| formula | symmetry | system | method | result | experiment |
|---|---|---|---|---|---|
| Ni$_2$B | I4/mcm | pressurized to 8 GPa | PET-OMat-S (machine-learned potential) | average volume per atom 8.5 Å³ per atom | Ni2B (I4/mcm) at ambient pressure: volume 8.82 Å³/atom (diffraction) |
| Hg$_3$As$_2$Cl$_2$ | P$\bar{1}$ | - | r²SCAN+D3(BJ)-ATM+SOC | m$_h$* (harmonic average over directions) 0.320 m₀ | - |